With hybrid DFT (HSE06), we obtain for lonsdaleite (carbon) (P6₃/mmc, no. 194) a calculated minimum direct energy gap of 6.35 eV. Experimentally, C (Fd-3m) has a smallest direct gap of 7.06 eV (extrapolated to 0 K, by spectroscopic ellipsometry, on type IIa diamond, or 7.14 eV by another analysis of the spectra).
Calculations on K2OsO4 (I4/mmm) with DFT-PBE yield a largest atom-resolved magnetic moment of 0.38 μ_B, a volume magnetization μ_0M of 0.13 T, an abs((N_↑ − N_↓)/(N_↑ + N_↓)) at E_F of 68 % and an energy gain of the FM state over the most stable alternative spin configuration of 0.0 meV per magnetic atom.